Simulation summary

compound; symmetry; system; theory; remark; result; experiment
Zr3Te2; I4/mmm; Br substituting for Te, 1 in 10; rVV10; -; DOS within ~0.4 eV of EF 0.737 states/eV per atom; -
Pt2FeNi2Si2; C2/m; -; PBEsol; -; V/N 12.3 Å3/atom; -
S2Se2SnV; P2/m; sheet, 2 ML; r²SCAN+D3(BJ); -; cleavage energy Ecl 0.35 J m-2; -
Rh3NiB2 (rhodium nickel boride); C2/m; -; r2SCAN; -; "a-axis length 11.96 Å; lattice constant b 3.264 Å; cell parameter along the c axis 7.525 Å; density 9.550 g/cm3; avg. NN distance rNN 2.096 Å; β (conventional cell) 112.9 deg"; -
C2Nb3P2Ti; P3m1; (11-20)-oriented surface, thickness t = 8.1 Å; r²SCAN+SOC; -; DOS within ~0.2 eV of EF 0.503 states/eV per atom; -
Ag2BGaO4; I-4; substitutional Zn on the Ga site (ZnGa), site fraction 1/5; MACE-MPA-0 (machine-learned potential); -; ΔE_sub 1.44 eV; -
Ti6VSb2 (titanium vanadium antimonide); P-62m; neutral N interstitial (N(i)), 27-atom supercell, referenced to the pure elements; HSE06; doubtful: it includes the strain energy of another functional's geometry; defect formation enthalpy ΔHf -3.10 eV; -
AgAlSe2 (silver aluminum selenide); P-4m2; substitutional Ge on the Al site (GeAl), site fraction 1/8; HSE06; -; "calculated widest gap in the density of states around EF 1.134 eV; calculated electronic gap between occupied and empty levels 0.000 eV"; undoped AgAlSe2 (I-42d): band gap 2.55 eV
MgScHfFe intermetallic; P4mm; (110)-oriented surface, thickness t = 10.8 Å; PBEsol; -; DOS within ~0.2 eV of EF 0.742 states/eV per atom; -
LiCuGa2Se4 (lithium copper gallium selenide); I-42m; -; PBEsol; -; V/N 21.9 Å3/atom; -
GeOZr3; Cmcm; -; SevenNet-0 (machine-learned potential); -; "Voigt–Reuss–Hill shear modulus 51.89 GPa; Hill-averaged Young's modulus 140.2 GPa; ν_VRH 0.351; vL (polycrystal) 5.630 km/s; isotropic aggregate VS 2.696 km/s; θD^el 352.1 K"; -
Ti2TaCo3 intermetallic; P4/mmm; substitutional Nb on the Ti site (NbTi), site fraction 1/8; r2SCAN; -; ΔE_sub 1.14 eV; -
YScN2; R3m; -; HSE06; -; "calculated widest gap in the density of states around EF 0.914 eV; calculated electronic gap between occupied and empty levels 0.914 eV"; -
Ti5Ge3 (titanium germanide); P6_3/mcm; substitutional Pt on the Ge site (PtGe), site fraction 1/12; HSE12s; -; DOS within ~0.4 eV of EF 0.486 states/eV per atom; -
Nb3Si2 (niobium silicide); P4/mbm; substitutional Ag on the Si site (AgSi), site fraction 1/12; vdW-DF3-opt1; doubtful: it includes the strain energy of another functional's geometry; ΔE_sub 2.12 eV; -
CuRhS4Si; Imma; -; HISS; -; "calculated widest gap in the density of states around EF 2.116 eV; calculated electronic gap between occupied and empty levels 2.116 eV"; -
InAl3P3Sb; R3m; neutral Al vacancy (next to 1 P and 3 Sb), 32-atom cell; vdW-DF2; -; maximum atom-resolved spin moment 0.510 Bohr magnetons; -
Ba2Sr7 intermetallic; P-3m1; (10-10)-oriented surface, thickness t = 11.6 Å; HSE06; doubtful: it includes the strain energy of another functional's geometry; surface formation energy 0.38 J m-2; -
Cu2HgO4 (copper mercury oxide); I4_1/a; substitutional Zn on the Hg site (ZnHg), site fraction 1/4; r2SCAN; -; "a-axis length 5.662 Å; cell parameter along the c axis 9.349 Å; ⟨d⟩ from the doped site to its 8 NNs 2.311 Å; change in average atomic volume -3.463 %"; -
SrCa4S5 (strontium calcium sulfide); C2/m; neutral Ca vacancy (VCa) (site 2 of 2), 30-atom supercell, referenced to the pure elements; BLYP; doubtful: it includes the strain energy of another functional's geometry; defect formation enthalpy ΔHf 7.27 eV; -
CNNbZr; P4mm; -; SevenNet-l3i5 (machine-learned potential); -; "C44 102.0 GPa; ν_VRH 0.275"; -
BaSr3Ir2O9; P-3m1; -; MACE-MPA-0 (machine-learned potential); -; bulk modulus B0 80 GPa; -
Al4InN2P3; R3m; (11-20)-oriented surface, thickness t = 7.3 Å; r²SCAN+rVV10; -; surface formation energy 0.87 J m-2; -
Ru2Ni5Ge2Si2; P3m1; neutral Ni vacancy (next to 3 Ge, 5 Ni, 3 Ru and 3 Si), 33-atom cell, from the pure elements; TPSS; doubtful: it includes the strain energy of another functional's geometry; defect formation enthalpy ΔHf 1.49 eV; -
SrPdGa2 intermetallic; R-3m; -; SevenNet-0 (machine-learned potential); -; V/N 22.7 Å3/atom; -
ScAl2Si; I-4m2; -; LDA; -; DOS within ~0.4 eV of EF 0.367 states/eV per atom; -
BiC2Y4Zn; P-6m2; (11-20)-oriented surface, thickness t = 9.1 Å; r2SCAN; -; surface formation energy 0.93 J m-2; -
CdCl2 (cadmium chloride); R-3m; sheet, 2 ML; vdW-DF-cx; -; E_vac − E_VBM 8.03 eV; -
Zr2Co2Au; P4/mbm; (100) surface, 10.3 Å film; LDA; doubtful: it includes the strain energy of another functional's geometry; surface formation energy 2.28 J m-2; -
MgRhGa; P31m; neutral Ga vacancy, 27-atom cell; r2SCAN; -; "average nearest-neighbor outward relaxation at the defect site -0.092 Å; maximum host-atom displacement 0.556 Å"; -
zinc blende AsB; -; (110)-oriented surface, thickness t = 16.9 Å; LDA; -; electron affinity 5.07 eV; -
CV2; P-3m1; substitutional Ru on the vanadium site (Ru(V)), site fraction 1/18; HSE06; doubtful: it includes the strain energy of another functional's geometry; ΔE_sub 1.10 eV; -